## rock-salt KBr in Fm-3m
HSEsol results
remark: of the electrons alone, at long wavelengths
refractive index: 1.57
birefringence: 0.000
experiment: refractive index 1.54 (at 1550 nm)

## alpha-titanium(III) oxide
revPBE results
volume: 11 Å³/atom
experiment: volume 10.53 Å³/atom (diffraction)

## Al3 H6 K1 O14 S2 in R-3m
optB88-vdW results
lattice constant a: 7.026 Å
lattice constant c: 17.183 Å
experiment: a = 6.982, c = 17.32 Å (alunite)

## calcite-type vanadium borate, on the r2SCAN+U structure
G0W0 from HSE06 results
calculated band gap: 3.6 eV

## Ag2 Ge1 In2 Se6 in Cc
PBE0 results
calculated least direct gap: 2.13 eV
experiment: optical gap 1.59 eV (single crystal, 200 K)

## monoclinic samarium oxide
r2SCAN+rVV10 results
lattice constant a: 14.137 Å
lattice constant b: 3.609 Å
lattice constant c: 8.827 Å
cell angle β: 99.72 degrees
experiment: a = 14.16, b = 3.621, c = 8.84 Å (powder X-ray diffraction, on the paper's own axes)

## Cu3 K1 S2 in C2/m, on the r2SCAN structure
r2SCAN0 results
calculated least direct gap: 2.54 eV
experiment: band gap 1.46 eV (powder, UV-vis absorption)

## chalcanthite (CuSO4·5H2O)
PBE+D3 results
calculated least direct gap: 1.00 eV

## filled skutterudite PrRu4P12
LAK results
isotropic shear modulus: 106 GPa
isotropic Young's modulus: 260 GPa
isotropic Poisson's ratio: 0.224
elastic constant C11: 289 GPa
elastic constant C12: 90.6 GPa
elastic constant C13: 90.6 GPa

## dwornikite (NiSO4·H2O)
PBE+D3 results
remark: D3 may have made this false; in its own antiferromagnetic order
magnetic moment: 0.0 μB/atom

## As1 K3 Se11 Ta2 in Cc
r2SCAN+D4 results
lattice constant a: 14.966 Å
lattice constant b: 12.985 Å
lattice constant c: 9.985 Å
cell angle β: 100.49 degrees

## rhenium trichloride (ReCl3) in R-3m
PET-OMat (a learned potential that was trained on PBE), at its own relaxed structure and not DFT's results
volume: 30 Å³/atom
experiment: volume 26.13 Å³/atom (diffraction)

## cesium manganese bromide (CsMnBr3) in P6_3/mmc
HSE06+D3 results
isotropic shear modulus: 7.53 GPa
isotropic Young's modulus: 19.7 GPa
isotropic Poisson's ratio: 0.310
elastic constant C11: 32.7 GPa
elastic constant C12: 11.2 GPa
elastic constant C13: 6.1 GPa

## copper(II) metaarsenite (CuAs2O4) in P4_2/mbc
r2SCAN+D3 results
elastic constant C33: 170 GPa
elastic constant C44: 17.6 GPa
elastic constant C66: 30.6 GPa

## ferruccite (sodium tetrafluoroborate)
vdW-DF-cx results
calculated band gap: 8.2 eV

## chalcopyrite copper gallium sulfide in I-42d
GGA-PBEsol results
isotropic shear modulus: 38.3 GPa
isotropic Young's modulus: 100 GPa
isotropic Poisson's ratio: 0.310
elastic constant C11: 119 GPa
elastic constant C12: 71.7 GPa
elastic constant C13: 72.5 GPa